Within DFT-LDA, trigonal ordered ZrS0.5Se1.5 (#156) is found to have a volume per atom of 22.9 Å³ per atom.
hexagonal lanthanum(III) oxide was studied in PET-OMAD-S (machine-learned potential) (remark: doubtful: it relaxed to a cell whose proportions differ from the given one's by over 8%), where its volume per atom equals 15.8 Å³ per atom. As measured, La2O3 (Ia-3) has a volume of 18.62 Å³/atom (diffraction).
orthorhombic CoFe4 (#69) (+3% [100] uniaxial strain) was studied in MEAM (force field), where its volume per atom equals 11.7 Å³ per atom.
Within SCAN, GeSn7 (P-43m) (+0.8% uniaxial strain along [110]) is found to have a volume per atom of 33.7 Å³ per atom.
tetragonal Cu2TaZr (#99) ((001) biaxial strain, ε = +1%) was studied in EAM (force field), where its volume per atom equals 15.4 Å³ per atom.
orthorhombic AsPZn3 (#67) was studied in r2SCAN meta-GGA, where its volume per atom equals 19.0 Å³ per atom.
Within DFT (PBEsol), orthorhombic O8Si3Ti (#65) is found to have a volume per atom of 8.5 Å³ per atom.
Within PET-MAD-S 1.6 (machine-learned potential), mohite (dicopper tin trisulfide) (-2.4% [010] uniaxial strain) is found to have a volume per atom of 19.8 Å³ per atom. In the lab, unstrained Cu2SnS3 (Cc) shows a volume of 20.06 Å³/atom (293 K, diffraction).